Calculated properties

cesium cobalt zinc oxide (Cs2Co2ZnO4) (C2/c) / PBE+U / max. atomic spin moment m_s 2.610 Bohr magnetons
sodium lithium manganese oxide (Na3LiMn2O6) (P-31m) / PBE+U / max. atomic spin moment m_s 3.160 Bohr magnetons
europium lead titanium oxide (EuPbTi2O6) (I-42m) / LDA / max. atomic spin moment m_s 6.451 Bohr magnetons
barium vanadium oxide (Ba3VO5) (I4/mcm) / LDA / max. atomic spin moment m_s 0.553 Bohr magnetons
lithium vanadium fluoride (Li3VF6) (R-3) / PBE / max. atomic spin moment m_s 1.857 Bohr magnetons
VNBr, 2D sheet / PBE / max. atomic spin moment m_s 1.135 Bohr magnetons
SrMnFeF7 (C2) / r²SCAN / max. atomic spin moment m_s 4.550 Bohr magnetons
vanadium sulfide (VS2), 2D sheet, using the VSe2 cell parameters / r²SCAN (remark: doubtful) / max. atomic spin moment m_s 1.187 Bohr magnetons
strontium cobalt manganese oxide (Sr3CoMnO6) (R-3c) / r²SCAN / max. atomic spin moment m_s 3.930 Bohr magnetons
CsRb2EuBi4 (Cmcm) / PBE+U / max. atomic spin moment m_s 6.770 Bohr magnetons
Fe3Si3P (Pnma) / PBE / max. atomic spin moment m_s 0.820 Bohr magnetons
TaMo3S5Se3 (P3m1), biaxially strained by +2% in the (0001) plane / HSE06 (remark: doubtful) / max. atomic spin moment m_s 0.025 Bohr magnetons
NbNiAl intermetallic (Amm2) / PBE / max. atomic spin moment m_s 0.000 Bohr magnetons
CaRuO2Se (P4/mmm), at 15 GPa / LAK (remark: doubtful) / max. atomic spin moment m_s 0.693 Bohr magnetons
LiLaCr2O6 (Pmc21) / PBE+U / max. atomic spin moment m_s 2.230 Bohr magnetons
potassium cobalt fluoride (KCoF3) (P4/mmm), uniaxial strain ∥ [100]: -3% / r²SCAN (remark: doubtful: the cells may be in different spin or electronic states, so their differences needn't come from the stated change) / max. atomic spin moment m_s 2.672 Bohr magnetons; vs measured: unstrained KCoF3 (P4/mmm): ordered moment = 3.33 μB (powder, for Co, neutron diffraction)